Relaxed structures from a DFT study of interstitial Ag in As2Se3 (C2/m)

They can include metastable forms and reference structures, such as a clean host or a free molecule. Learned potentials proposed many of the starting structures, and made any amorphous part.

A periodic cell (AgAs20Se30, charge -1), relaxed in r2SCAN+rVV10:
51
Lattice="-0.8078 0 9.4708 6.8407 -9.333 0.0162 6.8407 9.333 0.0162" pbc="T T T"
Se 11.801 -0.008 0.232
Se 5.014 5.588 0.245
Se 4.954 -1.829 0.281
Se 4.991 1.91 0.305
Se 4.939 -5.837 0.502
As 2.674 1.837 1.255
As 9.437 3.728 1.317
As 2.639 -1.846 1.379
As 9.662 -3.602 1.507
As 9.523 -0.111 1.473
Se 7.106 7.481 2.73
Se 7.067 -7.458 2.79
Se 7.065 -3.746 2.849
Se 7.037 -0.04 2.77
Se 7.001 3.753 2.816
Se 10.49 -1.871 3
Se 3.46 -0.034 3.149
Se 3.453 -3.731 3.165
Se 10.2 1.84 3.307
Se 3.496 3.746 3.254
As 1.237 0.019 4.067
As 8.081 5.595 4.12
As 8.108 -5.614 4.176
As 7.963 1.868 4.155
As 7.73 -1.856 4.333
As 5.363 -1.859 5.225
As 4.667 -5.628 5.288
As 11.472 0.007 5.399
As 4.831 1.838 5.399
As 4.683 5.585 5.363
Se 2.575 1.806 6.2
Se 9.275 3.781 6.217
Se 9.303 -3.756 6.277
Se 9.252 -0.011 6.331
Se 2.39 -1.865 6.44
Se 5.695 -7.463 6.643
Se 5.87 -3.816 6.607
Se 5.775 3.74 6.692
Se 5.638 7.481 6.741
Se 5.818 -0.024 6.814
As 3.054 -3.576 7.975
As 3.236 -0.102 8.035
As 10.117 -1.868 8.129
As 3.338 3.708 8.223
As 10.077 1.854 8.278
Se 7.84 -5.764 9.078
Se 0.962 0.006 9.219
Se 7.778 1.905 9.203
Se 7.757 5.581 9.216
Se 7.8 -1.866 9.267
Ag 5.888 -3.906 9.388

A periodic cell (AgAs40Se60, charge -1), relaxed in r2SCAN+rVV10:
101
Lattice="-13.6814 0 -0.0324 -6.0329 9.333 -9.487 -6.0329 -9.333 -9.487" pbc="T T T"
Se -13.854 0.026 -18.635
As -16.206 0.032 -17.671
Se -11.837 -1.851 -16.15
Se -18.647 0.009 -16.22
Se -11.814 1.905 -16.166
Se -15.39 -1.86 -15.825
Se -22.271 -0.007 -15.778
Se -15.416 1.879 -15.785
As -17.664 1.877 -14.868
As -10.804 -3.74 -14.804
As -17.596 -1.834 -14.805
As -10.818 0.028 -14.806
As -10.777 3.749 -14.79
As -20.943 -1.873 -13.656
As -14.144 3.71 -13.66
As -14.114 -3.747 -13.611
As -14.103 0.005 -13.603
As -20.899 1.861 -13.639
Se -9.494 -5.602 -12.655
Se -16.366 -3.736 -12.742
Se -16.361 0.004 -12.73
Se -16.379 3.777 -12.728
Se -9.478 -1.863 -12.625
Se -9.442 1.881 -12.643
Se -9.462 5.603 -12.61
Se -19.922 -3.737 -12.282
Se -19.899 -0.015 -12.276
Se -13.109 1.882 -12.268
Se -19.889 3.733 -12.281
Se -13.041 5.575 -12.329
Se -13.11 -5.616 -12.242
Se -13.106 -1.873 -12.241
As -15.817 5.729 -11.024
As -8.695 -7.465 -10.778
As -8.672 -3.725 -10.796
As -15.565 -1.879 -10.801
As -8.652 -0.025 -10.781
As -8.657 3.733 -10.798
As -8.633 7.48 -10.823
As -15.576 -5.609 -10.75
As -15.584 1.836 -10.739
Se -11.03 -7.453 -9.81
Se -17.905 -5.637 -9.819
Se -11.02 -3.734 -9.824
Se -11.002 -0.007 -9.824
Se -17.907 1.896 -9.815
Se -10.983 3.678 -9.842
Se -17.971 5.585 -9.757
Se -11.015 7.499 -9.789
Se -17.869 -1.871 -9.726
Ag -12.983 5.554 -9.494
Se -14.646 -0.028 -9.263
Se -14.701 -7.409 -9.2
Se -14.646 -3.738 -9.25
Se -7.793 -1.879 -9.18
Se -14.75 7.58 -9.182
Se -7.816 -5.598 -9.15
Se -7.793 1.853 -9.143
Se -14.707 3.533 -9.072
Se -7.782 5.6 -9.124
As -17.04 -7.423 -8.259
As -10.145 -5.567 -8.184
As -10.167 -1.871 -8.181
As -10.117 1.824 -8.177
As -17.065 3.696 -8.236
As -10.045 5.624 -8.12
As -17.037 7.493 -8.123
As -16.921 -3.619 -8.025
As -16.931 -0.139 -8.02
Se -12.625 -5.586 -6.764
Se -12.575 -1.87 -6.828
Se -5.795 -3.738 -6.7
Se -5.786 -0.005 -6.721
Se -12.609 1.845 -6.741
Se -5.802 3.717 -6.663
Se -12.623 5.596 -6.663
Se -16.071 -1.871 -6.459
Se -9.365 -3.722 -6.342
Se -9.354 -0.017 -6.348
Se -9.356 3.721 -6.311
Se -16.228 5.605 -6.297
Se -16.191 -5.57 -6.248
Se -16.231 1.843 -6.229
As -11.603 -3.731 -5.413
As -11.601 -0.007 -5.421
As -4.782 1.858 -5.296
As -11.576 3.701 -5.338
As -5.237 -1.864 -5.175
As -7.626 -1.841 -4.309
As -14.917 3.732 -4.164
As -14.905 -3.744 -4.142
As -14.93 0.018 -4.144
As -8.064 1.858 -4.131
Se -10.324 1.833 -3.273
Se -3.454 -0.021 -3.117
Se -10.49 -1.863 -3.043
Se -13.894 1.87 -2.796
Se -13.929 -1.855 -2.736
Se -7.056 -0.003 -2.739
As -9.638 -0.072 -1.45
Se -11.912 0.022 -0.259

A periodic cell (AgAs20Se30, charge -3), relaxed in r2SCAN+rVV10:
51
Lattice="-0.8078 0 9.4708 6.8407 -9.333 0.0162 6.8407 9.333 0.0162" pbc="T T T"
Se 4.932 -1.863 0.322
Se 11.75 -0.002 0.252
Se 4.98 1.881 0.269
Se 4.935 5.542 0.33
Se 4.928 -5.576 0.391
As 9.408 0.052 1.234
As 9.388 3.649 1.152
As 9.477 -3.687 1.317
As 2.627 -1.738 1.35
As 2.821 1.701 1.489
Se 7.085 -3.724 2.843
Se 7.056 0.01 2.846
Se 6.947 3.626 2.776
Se 7.011 7.496 2.846
Se 7.186 -7.608 2.888
Se 3.254 -3.794 2.986
Se 3.658 -0.082 2.974
Se 10.209 1.85 3.081
Se 10.314 -1.838 3.162
Se 3.506 3.707 3.201
As 8.144 -1.88 4.135
As 8.039 1.873 4.121
As 7.956 5.539 4.066
As 8.166 -5.629 4.187
As 1.128 -0.118 4.436
Ag 5.374 -6.877 4.638
As 4.737 -4.507 5.143
As 12.421 -0.225 5.446
As 4.816 5.551 5.421
As 4.75 1.81 5.463
As 4.931 -2.038 5.599
Se 9.355 -3.723 6.22
Se 9.577 3.84 6.165
Se 2.596 -1.913 6.284
Se 2.436 1.809 6.253
Se 9.403 -0.019 6.363
Se 5.716 3.692 6.733
Se 5.894 7.173 6.924
Se 5.919 -7.799 7.014
Se 5.764 0.24 6.966
Se 5.964 -3.595 7.154
As 10.241 1.708 7.905
As 10.033 -1.752 8.028
As 3.318 -0.03 8.151
As 3.298 -3.815 8.277
As 3.198 3.766 8.302
Se 7.695 1.807 9.124
Se 7.785 5.489 9.059
Se 7.768 -5.54 9.236
Se 7.75 -1.866 9.179
Se 0.956 0.01 9.208

A periodic cell (AgAs40Se60, charge -3), relaxed in r2SCAN+rVV10:
101
Lattice="-13.6814 0 -0.0324 -6.0329 9.333 -9.487 -6.0329 -9.333 -9.487" pbc="T T T"
Se -13.833 -0.013 -18.653
As -16.246 -0.021 -17.708
Se -18.625 0.001 -16.3
Se -11.785 -1.92 -16.165
Se -11.71 1.765 -16.224
Se -22.027 0.03 -15.982
Se -15.397 -1.847 -15.877
Se -15.54 1.887 -15.926
As -17.589 -1.872 -14.885
As -17.717 1.901 -14.925
As -10.767 -3.772 -14.802
As -10.697 3.738 -14.81
As -11.065 -0.095 -14.64
Ag -13.443 2.547 -14.483
As -20.979 -1.905 -13.655
As -13.438 -0.186 -13.676
As -14.303 4.736 -13.725
As -14.082 -3.767 -13.64
As -20.973 1.86 -13.629
Se -16.363 -3.71 -12.798
Se -9.468 -5.635 -12.655
Se -16.332 3.908 -12.727
Se -9.513 -1.875 -12.643
Se -16.434 0.057 -12.613
Se -9.522 1.862 -12.649
Se -9.486 5.586 -12.646
Se -13.106 -5.576 -12.283
Se -19.943 -3.735 -12.292
Se -19.94 3.709 -12.287
Se -13.034 -2.076 -12.163
Se -19.995 -0.003 -12.228
Se -13.023 1.573 -12.077
Se -12.956 5.686 -11.866
As -15.447 1.78 -11.141
As -15.674 -1.72 -11.001
As -8.685 -7.507 -10.802
As -8.745 -3.76 -10.806
As -8.698 -0.01 -10.817
As -8.711 3.728 -10.796
As -8.647 7.482 -10.784
As -15.569 -5.565 -10.747
As -15.506 5.571 -10.641
Se -11.099 -3.767 -9.952
Se -11.045 -7.551 -9.929
Se -11.094 0.032 -9.861
Se -17.887 -5.527 -9.831
Se -17.952 -1.84 -9.82
Se -11.033 3.731 -9.82
Se -17.861 5.547 -9.772
Se -11.017 7.45 -9.829
Se -17.957 1.894 -9.746
Se -14.739 0.022 -9.307
Se -14.59 -7.386 -9.242
Se -14.716 -3.715 -9.214
Se -7.909 -1.874 -9.159
Se -7.814 5.571 -9.151
Se -14.599 7.505 -9.18
Se -7.895 -5.581 -9.126
Se -7.857 1.844 -9.15
Se -14.647 3.75 -9.137
As -10.278 -5.608 -8.303
As -17.031 -3.701 -8.285
As -10.292 -1.809 -8.281
As -17.049 0.084 -8.285
As -17.004 3.697 -8.278
As -10.186 1.849 -8.2
As -10.142 5.612 -8.173
As -16.786 -7.597 -8.1
As -16.863 7.603 -8.074
Se -12.755 -5.625 -6.852
Se -12.75 -1.81 -6.847
Se -5.781 -3.743 -6.671
Se -5.815 -0.013 -6.705
Se -12.657 1.857 -6.735
Se -5.772 3.731 -6.703
Se -12.619 5.614 -6.734
Se -9.601 -3.751 -6.575
Se -9.451 -0.086 -6.387
Se -16.145 -5.572 -6.281
Se -16.228 -1.865 -6.251
Se -16.224 1.824 -6.288
Se -9.401 3.7 -6.349
Se -16.173 5.606 -6.212
As -11.781 -3.724 -5.543
As -11.658 -0.004 -5.405
As -4.787 1.852 -5.372
As -11.604 3.731 -5.373
As -4.779 -1.859 -5.342
As -14.929 -3.745 -4.192
As -14.9 -0.025 -4.175
As -14.901 3.709 -4.172
As -8.017 1.846 -4.082
As -8.019 -2.14 -3.993
Se -10.306 1.838 -3.231
Se -10.253 -1.864 -3.118
Se -3.421 -0.014 -3.122
Se -13.887 -1.885 -2.792
Se -13.873 1.85 -2.793
Se -7.018 0.215 -2.635
As -9.401 -0.015 -1.43
Se -11.771 -0.005 -0.246

A periodic cell (AgAs20Se30, charge -3), relaxed in r2SCAN+rVV10:
51
Lattice="-0.8078 0 9.4708 6.8407 -9.333 0.0162 6.8407 9.333 0.0162" pbc="T T T"
Se 5.01 -1.868 0.173
Se 4.982 -5.62 0.328
Se 5.068 5.685 0.262
Se 11.798 0.109 0.434
Se 5.049 1.891 0.38
As 2.777 2.007 1.223
As 9.563 -3.542 1.326
As 9.513 3.749 1.295
As 2.729 -1.798 1.355
As 9.527 -0.096 1.436
Se 7.004 -3.788 2.621
Se 6.916 -0.033 2.747
Se 7.25 7.558 2.748
Se 7.13 3.787 2.827
Se 7.09 -7.367 2.896
Se 3.612 -3.717 3.087
Se 10.193 -1.82 3.109
Se 3.532 0.024 3.19
Se 10.222 1.821 3.233
Se 3.527 3.788 3.201
Ag 5.308 5.879 3.707
As 8.124 -5.502 4.087
As 8.006 1.814 4.138
As 7.324 -1.939 4.212
As 1.337 0.095 4.151
As 8.28 5.606 4.157
As 4.969 -1.955 5.096
As 4.717 -5.518 5.314
As 4.824 1.74 5.334
As 11.518 0.204 5.429
Se 2.555 1.88 6.211
Se 9.279 3.774 6.161
As 5.652 5.685 6.235
Se 10.032 -3.667 6.288
Se 9.274 0.031 6.302
Se 2.181 -1.869 6.501
Se 5.75 -3.724 6.638
Se 5.715 -0.182 6.614
Se 5.696 -7.273 6.681
Se 5.909 3.207 6.87
Se 5.752 8.133 7.039
As 3.156 -3.589 8.04
As 3.199 -0.112 8.03
As 10.235 -1.781 8.093
As 3.499 3.765 8.167
As 10.124 1.894 8.343
Se 7.96 -5.595 9.08
Se 7.815 -1.874 9.179
Se 7.812 1.947 9.222
Se 1.003 0.078 9.255
Se 7.79 5.627 9.257

A periodic cell (AgAs20Se30, charge -3), relaxed in r2SCAN+rVV10:
51
Lattice="-0.8078 0 9.4708 6.8407 -9.333 0.0162 6.8407 9.333 0.0162" pbc="T T T"
Se 5.061 -1.921 0.316
Se 12.018 0.026 0.266
Se 5.13 1.802 0.331
Se 5.214 5.462 0.332
Se 5.032 -5.511 0.424
As 9.766 -3.777 1.268
As 9.742 -0.044 1.34
As 9.543 3.703 1.283
As 2.883 1.741 1.43
As 2.628 -1.711 1.624
Se 7.041 7.976 2.567
Se 7.07 3.067 2.731
Se 7.099 -7.194 2.797
Se 7.26 -3.698 2.848
Se 7.336 -0.211 2.856
Se 3.659 -0.036 3.062
Se 10.534 1.838 3.231
Se 2.992 -3.728 3.284
Se 10.633 -1.892 3.305
Se 3.636 3.678 3.366
As 7.394 5.457 3.372
As 8.198 -5.531 4.2
As 8.366 -1.963 4.182
As 0.697 0.222 4.233
As 8.299 1.639 4.201
As 11.988 0.1 5.156
As 4.846 -5.581 5.376
As 4.751 -1.933 5.413
As 4.714 1.803 5.367
As 4.78 5.572 5.357
Ag 7.656 5.549 5.935
Se 9.454 3.592 6.251
Se 9.455 -3.738 6.414
Se 2.536 -1.791 6.37
Se 2.543 1.839 6.378
Se 5.796 -0.11 6.647
Se 9.289 -0.067 6.566
Se 5.872 -7.394 6.691
Se 5.796 -3.734 6.749
Se 5.796 3.558 6.722
Se 5.805 7.554 6.686
As 10.273 -1.773 8.055
As 10.184 1.726 8.065
As 3.387 -0.078 8.221
As 3.449 3.681 8.232
As 3.377 -3.718 8.362
Se 7.978 -5.518 9.234
Se 1.099 0.094 9.2
Se 7.943 1.738 9.228
Se 7.861 5.468 9.181
Se 8 -1.928 9.324

A periodic cell (AgAs40Se60, charge -3), relaxed in r2SCAN+rVV10:
101
Lattice="-13.6814 0 -0.0324 -6.0329 9.333 -9.487 -6.0329 -9.333 -9.487" pbc="T T T"
Se -13.858 -0.018 -18.75
As -16.13 -0.034 -17.654
Se -11.776 -1.87 -16.226
Se -11.779 1.867 -16.2
Se -18.572 -0.205 -16.135
Se -22.226 -0.026 -15.863
Se -15.288 -1.919 -15.723
Se -15.358 1.801 -15.709
As -10.771 -3.728 -14.869
As -17.522 -1.969 -14.798
As -10.736 0.022 -14.794
As -17.626 1.654 -14.797
As -10.802 3.742 -14.829
As -14.014 -0.016 -13.651
As -20.995 1.82 -13.698
As -14.119 3.772 -13.672
As -13.943 -3.745 -13.559
As -20.901 -1.894 -13.601
Ag -18.129 5.614 -13.085
Se -9.477 -5.641 -12.761
Se -9.551 1.832 -12.788
Se -9.475 -1.892 -12.705
Se -16.283 3.67 -12.651
Se -9.585 5.654 -12.727
Se -16.154 -3.744 -12.576
Se -16.19 -0.062 -12.581
Se -19.915 -0.001 -12.305
Se -13.024 1.874 -12.311
Se -20.05 3.728 -12.315
Se -13.09 5.611 -12.258
Se -12.945 -5.654 -12.214
Se -19.893 -3.741 -12.234
Se -12.937 -1.884 -12.238
As -8.811 7.602 -10.995
As -8.819 -7.584 -10.939
As -15.436 -5.614 -10.753
As -15.38 -1.858 -10.763
As -15.433 1.838 -10.829
As -8.736 3.741 -10.757
As -15.489 5.606 -10.789
As -8.728 -3.742 -10.657
As -8.716 -0.063 -10.747
Se -17.746 -1.88 -9.872
Se -17.817 1.86 -9.891
Se -17.869 5.604 -9.867
Se -17.77 -5.581 -9.844
Se -11.049 -3.847 -9.807
Se -11.003 0.051 -9.765
Se -11.061 3.806 -9.78
Se -11.045 -7.552 -9.736
Se -11.074 7.449 -9.712
Se -7.817 -1.861 -9.232
Se -14.575 0.063 -9.182
Se -7.798 1.89 -9.237
Se -14.629 3.788 -9.182
Se -7.808 5.515 -9.246
Se -14.651 7.44 -9.174
Se -14.638 -7.536 -9.142
Se -7.847 -5.536 -9.105
Se -14.569 -3.73 -9.035
As -10.126 5.582 -8.276
As -16.992 -7.506 -8.234
As -10.171 -5.606 -8.201
As -16.899 -3.703 -8.165
As -16.976 0.04 -8.244
As -16.966 3.728 -8.225
As -17.015 7.468 -8.206
As -10.05 1.793 -8.025
As -10.249 -1.676 -7.912
Se -5.703 0.019 -6.864
Se -12.703 -6.194 -6.801
Se -5.774 -3.713 -6.758
Se -12.642 -1.319 -6.827
Se -5.747 3.722 -6.763
Se -12.62 2.103 -6.658
Se -12.546 5.603 -6.685
Se -9.213 0.014 -6.472
Se -16.182 1.887 -6.416
Se -16.201 5.592 -6.378
Se -16.203 -5.587 -6.293
Se -16.203 -1.823 -6.337
Se -9.641 -3.728 -6.237
Se -9.29 3.7 -6.229
As -12.09 -3.837 -6.139
As -4.784 -1.845 -5.439
As -4.714 1.894 -5.419
As -11.53 3.825 -5.309
As -12.028 0.25 -5.161
As -15.053 -3.74 -4.27
As -14.394 0.116 -4.301
As -8.061 -1.888 -4.118
As -8 1.888 -4.073
As -14.863 3.753 -4.115
Se -10.262 -1.776 -3.174
Se -10.205 1.929 -3.07
Se -3.596 0.015 -3.04
Se -13.959 -1.794 -2.797
Se -7.052 -0.009 -2.69
Se -13.862 1.94 -2.696
As -9.431 0.006 -1.333
Se -11.842 0.016 -0.334

A periodic cell (AgAs20Se30, charge -3), relaxed in r2SCAN+rVV10:
51
Lattice="-0.8078 0 9.4708 6.8407 -9.333 0.0162 6.8407 9.333 0.0162" pbc="T T T"
Ag 6.754 -3.92 0.027
Se 4.984 -1.828 0.239
Se 4.999 5.606 0.248
Se 11.763 0.002 0.256
Se 5.039 1.923 0.273
Se 4.907 -5.821 0.507
As 2.708 1.816 1.186
As 9.392 3.756 1.339
As 2.71 -1.82 1.363
As 9.441 -0.122 1.516
As 9.698 -3.654 1.57
Se 7.09 -7.508 2.762
Se 7 -0.16 2.762
Se 6.962 3.946 2.765
Se 7.13 7.514 2.759
Se 7.028 -3.809 2.897
Se 10.498 -1.866 2.998
Se 3.48 -3.734 3.152
Se 3.532 -0.019 3.151
Se 10.052 1.845 3.323
Se 3.494 3.742 3.254
As 1.298 0.047 4.048
As 7.766 1.888 3.999
As 8.088 -5.713 4.129
As 8.078 5.657 4.084
As 7.692 -1.919 4.332
As 5.357 -1.92 5.275
As 4.709 -5.711 5.365
As 11.472 0.038 5.43
As 4.67 5.676 5.377
As 5.035 1.895 5.533
Se 2.724 1.831 6.147
Se 9.281 3.759 6.219
Se 9.263 -3.742 6.302
Se 9.221 0.004 6.318
Se 2.372 -1.877 6.429
Se 5.689 -7.518 6.704
Se 5.81 -3.921 6.654
Se 5.786 3.978 6.711
Se 5.636 7.51 6.704
Se 5.831 -0.137 6.821
As 3.055 -3.651 7.909
As 3.322 -0.126 7.964
As 10.042 -1.825 8.119
As 3.37 3.737 8.19
As 10.043 1.838 8.322
Se 7.854 -5.797 9.036
Se 0.996 0.002 9.198
Se 7.725 1.917 9.214
Se 7.761 5.607 9.216
Se 7.777 -1.846 9.259

A periodic cell (AgAs20Se30, charge -2, net moment 1 μB), relaxed in r2SCAN+rVV10:
51
Lattice="-0.8078 0 9.4708 6.8407 -9.333 0.0162 6.8407 9.333 0.0162" pbc="T T T"
Se 5.113 5.548 0.061
Se 5.045 -1.737 0.24
Se 4.998 1.916 0.159
Se 4.994 -5.765 0.253
Se 11.852 -0.134 0.286
As 2.791 -1.941 1.35
As 9.495 -0.03 1.274
As 2.647 1.877 1.261
As 9.643 3.8 1.404
As 9.521 -3.836 1.477
Se 6.96 3.699 2.586
Se 4.038 -3.734 2.658
Se 7.09 7.405 2.687
Se 7.18 -7.549 2.841
Se 7.366 -3.726 2.847
Se 7.135 -0.019 2.802
Se 10.285 1.961 3.186
Se 3.733 3.722 3.227
Se 10.502 -1.86 3.316
Se 3.528 -0.092 3.332
As 8.012 1.858 4.035
As 1.257 -0.064 4.142
As 7.275 5.485 4.173
As 8.152 -5.616 4.404
As 8.338 -1.879 4.356
Ag 9.852 4.637 4.74
As 4.522 1.831 5.129
As 4.71 5.585 5.074
As 5.587 -5.524 5.3
As 11.598 0.025 5.333
As 4.835 -1.896 5.43
Se 9.329 0.056 6.144
Se 9.119 -3.759 6.232
Se 2.353 1.825 6.158
Se 2.565 -2.001 6.284
Se 5.489 3.691 6.63
Se 5.677 7.505 6.628
Se 5.716 -0.014 6.661
Se 5.769 -7.443 6.788
Se 8.821 3.697 6.814
Se 5.896 -3.733 6.882
As 3.34 3.791 8.013
As 3.212 -3.839 8.067
As 10.067 1.902 8.126
As 10.194 -1.912 8.221
As 3.345 -0.008 8.2
Se 0.997 0.094 9.187
Se 7.81 1.706 9.231
Se 7.862 5.729 9.221
Se 7.852 -1.95 9.309
Se 7.74 -5.585 9.42

A periodic cell (AgAs20Se30, charge +1), relaxed in HSE06:
51
Lattice="-0.8078 0 9.4708 6.8407 -9.333 0.0162 6.8407 9.333 0.0162" pbc="T T T"
Ag 6.845 -3.731 0.041
Se 4.887 -5.637 0.325
Se 4.887 -1.826 0.327
Se 11.861 0.04 0.305
Se 5.019 1.828 0.288
Se 5.093 5.599 0.326
As 2.608 -1.858 1.343
As 9.565 0.025 1.328
As 2.722 1.845 1.311
As 9.738 -3.732 1.398
As 9.447 3.727 1.358
Se 7.104 -7.423 2.732
Se 7.103 -0.044 2.729
Se 7.106 -3.733 2.837
Se 7.022 3.719 2.751
Se 7.023 7.481 2.754
Se 3.372 -3.734 3.177
Se 10.348 -1.877 3.213
Se 3.391 -0.036 3.204
Se 10.232 1.902 3.223
Se 3.507 3.742 3.196
As 8.125 -5.615 4.104
As 8.123 -1.851 4.102
As 1.162 0.017 4.055
As 8 1.849 4.068
As 7.999 5.6 4.088
As 4.752 -5.612 5.409
As 4.753 -1.855 5.409
As 4.877 1.848 5.435
As 4.875 5.6 5.416
As 11.717 0.018 5.45
Se 9.502 -3.732 6.328
Se 2.526 -1.876 6.29
Se 9.486 -0.036 6.3
Se 2.645 1.904 6.281
Se 9.366 3.742 6.308
Se 5.76 -3.734 6.689
Se 5.854 7.48 6.749
Se 5.773 -7.423 6.776
Se 5.772 -0.044 6.778
Se 5.852 3.719 6.751
As 3.141 -3.737 8.107
As 3.424 3.722 8.143
As 10.267 -1.859 8.16
As 3.31 0.02 8.174
As 10.151 1.843 8.189
Se 7.985 -5.643 9.174
Se 7.988 -1.825 9.174
Se 1.012 0.036 9.199
Se 7.854 1.828 9.214
Se 7.781 5.598 9.181

A periodic cell (AgAs20Se30, net moment 1 μB), relaxed in HSE06:
51
Lattice="-0.8078 0 9.4708 6.8407 -9.333 0.0162 6.8407 9.333 0.0162" pbc="T T T"
Se 4.992 -5.58 0.344
Se 11.884 0.081 0.307
Se 5.047 -1.858 0.445
Se 5.102 5.691 0.354
Se 5.044 1.932 0.475
As 9.641 -3.656 1.341
As 2.728 -1.852 1.295
As 9.63 0.049 1.331
As 9.537 3.776 1.346
As 2.606 1.942 1.454
Se 6.971 7.311 2.421
Se 7.005 -7.045 2.55
Se 7.118 -3.429 2.587
Se 7.016 3.606 2.591
Se 7.118 0.071 2.716
Se 3.319 -3.73 3.17
Se 3.339 -0.1 3.239
Se 10.34 -1.781 3.292
Se 10.296 1.96 3.252
Se 3.392 3.801 3.261
As 7.924 -5.32 3.925
As 7.859 5.587 3.872
As 8.032 1.919 4.038
As 8.07 -1.736 4.065
As 1.374 -0.937 4.261
Ag 0.639 1.383 4.948
As 11.54 0.025 5.4
As 4.818 5.613 5.421
As 4.808 -5.511 5.458
As 4.899 -1.808 5.521
As 4.923 1.895 5.458
Se 9.48 -3.731 6.393
Se 9.368 0.024 6.374
Se 9.436 3.85 6.356
Se 2.711 -1.785 6.475
Se 2.752 1.907 6.464
Se 5.891 3.764 6.73
Se 5.792 7.524 6.679
Se 5.711 -7.385 6.79
Se 5.862 -3.685 6.802
Se 5.919 0.054 6.783
As 10.24 -1.846 8.178
As 10.086 1.913 8.181
As 3.411 -3.733 8.261
As 3.461 3.754 8.292
As 3.443 0.092 8.359
Se 7.993 -5.531 9.249
Se 7.971 -1.825 9.222
Se 1.109 0.081 9.191
Se 7.868 1.85 9.204
Se 7.941 5.612 9.152

A periodic cell (AgAs20Se30, charge -1), relaxed in HSE06:
51
Lattice="-0.8078 0 9.4708 6.8407 -9.333 0.0162 6.8407 9.333 0.0162" pbc="T T T"
Se 11.777 -0.01 0.221
Se 4.98 5.58 0.228
Se 4.948 -1.812 0.26
Se 4.97 1.933 0.303
Se 4.924 -5.834 0.491
As 2.682 1.85 1.222
As 9.444 3.721 1.28
As 2.679 -1.845 1.398
As 9.683 -3.599 1.507
As 9.553 -0.141 1.494
Se 7.141 7.483 2.728
Se 7.085 -7.459 2.821
Se 7.047 -0.034 2.81
Se 7.02 3.746 2.837
Se 7.048 -3.755 2.895
Se 10.506 -1.876 2.988
Se 3.466 -0.029 3.122
Se 3.454 -3.733 3.159
Se 10.201 1.836 3.337
Se 3.483 3.765 3.261
As 1.266 0.017 4.059
As 8.098 5.596 4.097
As 8.116 -5.62 4.187
As 7.978 1.87 4.164
As 7.696 -1.864 4.343
As 5.334 -1.861 5.196
As 4.676 -5.625 5.295
As 11.451 0.014 5.411
As 4.817 1.841 5.374
As 4.665 5.578 5.383
Se 2.581 1.8 6.169
Se 9.304 3.802 6.216
Se 9.301 -3.759 6.288
Se 9.256 -0.005 6.352
Se 2.354 -1.867 6.469
Se 5.684 -7.465 6.629
Se 5.846 -3.802 6.589
Se 5.749 3.733 6.671
Se 5.601 7.48 6.749
Se 5.796 -0.02 6.755
As 3.059 -3.591 7.974
As 3.212 -0.134 8.022
As 10.095 -1.862 8.111
As 3.318 3.701 8.232
As 10.073 1.855 8.295
Se 7.843 -5.785 9.057
Se 0.994 0.007 9.234
Se 7.8 1.914 9.203
Se 7.793 5.564 9.223
Se 7.813 -1.839 9.291
Ag 5.919 -3.886 9.424

A periodic cell (AgAs20Se30, charge -2, net moment 1 μB), relaxed in HSE06:
51
Lattice="-0.8078 0 9.4708 6.8407 -9.333 0.0162 6.8407 9.333 0.0162" pbc="T T T"
Se 5.184 -1.902 0.028
Se 5.089 -5.48 0.09
Se 11.849 0.208 0.299
Se 5.001 1.644 0.256
Se 4.993 5.335 0.28
As 2.635 1.722 1.219
As 9.666 -0.091 1.343
As 9.698 -3.73 1.405
As 2.585 -1.884 1.425
As 9.227 3.74 1.358
Se 6.951 -3.783 2.53
Se 10.849 -1.895 2.618
Se 7.171 3.441 2.727
Se 7.123 -7.445 2.769
Se 7.069 -0.118 2.781
Se 7.397 7.508 2.886
Se 3.374 3.878 3.158
Se 3.638 0.03 3.273
Se 3.792 -3.722 3.356
Se 10.334 1.726 3.465
As 7.938 -5.561 3.98
As 7.209 -2.069 4.192
As 8.042 1.715 4.175
As 1.54 0.113 4.366
As 8.224 5.822 4.545
Ag 9.841 -2.829 4.743
As 4.679 -2.073 4.956
As 4.503 -5.781 5.108
As 4.835 1.95 5.313
As 5.616 5.743 5.269
As 11.722 -0.083 5.473
Se 2.545 1.977 6.016
Se 2.163 -1.874 6.137
Se 9.236 3.682 6.199
Se 9.459 -0.19 6.3
Se 5.464 -3.778 6.601
Se 5.739 -7.536 6.654
Se 5.685 0.211 6.748
Se 5.803 3.815 6.7
Se 8.842 -3.751 6.874
Se 5.848 7.449 6.925
As 3.446 -3.737 8.046
As 9.99 -1.918 8.064
As 3.593 -0.046 8.132
As 3.213 3.773 8.124
As 10.21 1.988 8.263
Se 7.858 -5.85 9.175
Se 7.859 -1.63 9.193
Se 7.868 2.065 9.198
Se 0.951 -0.154 9.354
Se 7.653 5.611 9.49

A periodic cell (AgAs20Se30, charge -3), relaxed in HSE06:
51
Lattice="-0.8078 0 9.4708 6.8407 -9.333 0.0162 6.8407 9.333 0.0162" pbc="T T T"
Se 4.961 -1.832 0.249
Se 5.032 -5.575 0.341
Se 5.011 5.561 0.359
Se 11.915 0.088 0.494
Se 4.913 1.758 0.473
As 9.556 0.053 1.16
As 2.64 1.862 1.319
As 9.574 3.914 1.286
As 9.558 -3.477 1.421
As 2.735 -2.08 1.351
Se 7.082 -3.307 2.508
Se 7.042 0.129 2.722
Se 6.895 3.763 2.668
Se 6.969 7.376 2.739
Se 7.101 -7.577 3.027
Se 3.426 -3.779 2.983
Se 10.153 1.997 3.099
Se 10.309 -1.788 3.205
Se 3.406 -0.136 3.236
Se 3.516 3.693 3.205
As 8.032 -1.717 3.983
As 7.96 1.99 3.991
As 1.228 -0.222 4.129
As 7.404 5.525 4.257
As 8.361 -5.979 4.426
Ag 5.814 -4.402 4.408
As 4.797 1.902 5.232
As 5.103 5.552 5.205
As 4.749 -6.546 5.269
As 4.838 -1.68 5.489
As 11.977 0.377 5.588
Se 2.498 1.868 6.116
Se 2.583 -1.929 6.288
Se 9.741 -0.062 6.263
Se 9.576 3.585 6.314
Se 9.244 -3.677 6.61
Se 5.781 3.657 6.575
Se 5.721 0.216 6.74
Se 5.897 7.113 6.828
Se 5.809 -3.391 6.884
Se 6.108 -7.421 7.184
As 3.448 -3.765 7.875
As 10.378 -1.941 7.908
As 3.183 3.998 8.234
As 3.25 -0.003 8.41
As 10.35 1.857 8.379
Se 7.971 1.768 9.012
Se 7.855 5.615 9.102
Se 7.936 -1.783 9.227
Se 0.967 0.068 9.218
Se 7.828 -5.562 9.325
